First-principles data

Mg2AsI [P3m1], (11-20) surface plane, 4.1 Å thick layer / HSE06@PBE / electron affinity: 3.40 eV
Ba2ZrTiO6 [Fm-3m], nitrogen substituting for oxygen, 8.33% N doping / HSE06 hybrid DFT (remark: doubtful) / theoretical largest spacing between adjacent energy levels near the Fermi level: 0.913 eV [experimental value: undoped Ba2ZrTiO6 (alloy, Pm-3m): band gap 3.3 eV (diffuse reflectance)]
IrPt2 [Immm], (001) surface plane, 8.3 Å thick layer / DFT (PBE) / theoretical energy band gap: 0.00 eV
rock-salt tantalum(IV) carbide, (001) surface plane, 4.5 Å thick layer / DFT (PBE) / average DOS within approximately ±0.2 eV of the Fermi level: 0.362 states/eV per atom